[LDA] rhombohedral NbLiO3 (R3c, no. 161), uniaxial strain ∥ [11-20]: +0.8%: calculated band-gap energy = 3.40 eV; vs experiment: unstrained NbLiO3 (R3c): band gap = 3.88 eV (UV absorption edge)
[PET-OMat-S (machine-learned potential)] V2Nb2Ta2C5N (Pm, no. 6): average volume per atom = 11.3 Å^3/atom
[MACE-MPA-0 (machine-learned potential)] CrMnBa2O6 (P4/mmm, no. 123): elastic constant C44 = 79.91 GPa
[PET-OMAD-S (machine-learned potential)] ordered Ga0.5Al0.5N (Pmn21, no. 31): average volume per atom = 10.9 Å^3/atom
[r2SCAN+rVV10] HfSSe (P3m1, no. 156), ε_biax = -3.6% in the (0001) plane, all other strains zero: calculated band-gap energy = 0.22 eV
[PET-OMAD-S (machine-learned potential)] Ge3Si (R3m), -3% biaxial strain in the (10-10) plane, other dimensions held: min. optical phonon freq. at Γ (imag. as negative) = 55.64 cm^-1
[GW (G0W0 from PBE)] ordered AlP0.25As0.5Sb0.25 (Pmm2, no. 25): calculated band-gap energy = 1.34 eV
[MACE-MPA-0 (machine-learned potential)] ordered MgTe0.25Se0.75 (P-43m, no. 215): longitudinal wave speed c_L in a polycrystal = 4.544 km s⁻¹, transverse acoustic velocity v_T in polycrystalline form = 2.282 km s⁻¹, Debye temperature from elastic constants = 248.8 K
[LDA] GaSe, two-dimensional crystal, +1% uniaxial strain along the shortest lattice vector: valence band maximum below the vacuum level = 5.86 eV
[SevenNet-l3i5+D3(BJ) (machine-learned potential)] ordered Sc0.5In0.5N (C2/m, no. 12), uniaxial strain ∥ [001]: +0.8%: average volume per atom = 12.1 Å^3/atom
[PBEsol+D3(BJ)] Si2As2O (Cmc21, no. 36): effective mass of electrons = 0.37 m_e
[GGA-PBE] antiperovskite Mn4N (Pm-3m) (remark: doubtful): net magnetization = 0.28 μB/atom; vs experiment: saturation moment per atom = 0.2 μB (0 K)
[GGA-PBE] KTaO3 (Pm-3m), -4.5% uniaxial strain along [111], other dimensions held (remark: without LO-TO splitting): highest Γ-point phonon frequency = 580 cm^-1; vs experiment: unstrained KTaO3 (Pm-3m): highest zone-centre phonon = 546 cm⁻¹ (single crystal, 300 K, hyper-Raman scattering)
[MACE-MPA-0 (machine-learned potential)] V2Hf2N3 (R3m, no. 160): average volume per atom = 11.3 Å^3/atom
[LDA] Mo2W5N7 (P-6m2, no. 187): DOS within ~0.4 eV of E_F = 0.517 states/eV per atom
[GGA-PBE] Cd3SiS (P3m1, no. 156): DOS within ~0.2 eV of E_F = 0.404 states/eV per atom
[LAK] Sc3Co2Ge3 (Cmcm), -1% biaxial strain in the (001) plane: DOS within ~0.4 eV of E_F = 0.558 states/eV per atom
[r²SCAN] Sn2BaPAs (P4mm, no. 99), constrained to the BaZn2PAs lattice: mean nearest-neighbor separation = 2.802 angstrom, mean bond length between the Sn site and its 8 nearest neighbours = 3.029 angstrom
[SevenNet-0 (machine-learned potential)] Pb3PtSe2Te2 (Pm, no. 6): min. optical phonon freq. at Γ (imag. as negative) = 21.29 cm^-1
[optB88-vdW] CuAg2Co (P2/m, no. 10): DOS within ~0.2 eV of E_F = 0.900 states/eV per atom, Fermi velocity averaged over the Fermi surface = 2.948 10⁵ m/s, spin polarization ratio near the Fermi energy = -66.26 %, maximum atom-resolved spin moment = 1.488 μ_B
[MACE-MPA-0 (machine-learned potential)] PdNi5 (P-3m1, no. 164): bulk modulus K = 192 GPa
[r²SCAN] ordered Ga0.5Al0.5P0.5Sb0.5 (Pmm2, no. 25): effective mass of electrons = 0.16 m_e
[PET-MAD-S 1.6+D3(BJ) (machine-learned potential)] CdRb2F2Cl2 (P4/mmm, no. 123): formation energy per atom = -2.39 eV/atom
[SevenNet-0 (machine-learned potential)] LuYO3 (R32, no. 155), (11-20) biaxial strain, ε = -2%: ΔE vs. the undeformed cell = 8.018 meV/atom, mean in-plane stress σ_∥ (positive = tensile) = -4.554 GPa
[HSE06@PBE] ZnCdMg4O6 (P2/m, no. 10), pressurized to 4 GPa: calculated direct band gap = 4.376 eV
[optB88-vdW] L10 ZnNi, uniaxial strain ∥ [110]: +1%: average volume per atom = 12.1 Å^3/atom; vs experiment: unstrained ZnNi (P4/mmm): volume = 12.19 Å³/atom (diffraction)
[TPSS] BiFePb2O6 (Fm-3m, no. 225) (remark: not the ground state; doubtful): DOS within ~0.2 eV of E_F = 0.164 states/eV per atom, spin polarization ratio near the Fermi energy = -75.43 %
[HSE06@PBE] MgSiAs2O8 (Amm2, no. 38): calculated band-gap energy = 4.15 eV
[PET-OMat-S (machine-learned potential)] TiVO4 (P21/c): average volume per atom = 10.5 Å^3/atom
[HSE06@PBE] anti-K2NiF4-type Ba4As2O, (100) biaxial strain, ε = +0.8%: calculated direct band gap = 1.264 eV
[r2SCAN+D3(BJ)] PtHfTe4 (P2/m, no. 10), pressurized to 2 GPa: maximum first-shell bond length around tellurium = 2.865 angstrom, ΔV/V = -5.998 %
[r²SCAN] PbPSe3, sheet, on the lattice of PbPTe3 (remark: doubtful): valence band maximum below the vacuum level = 5.97 eV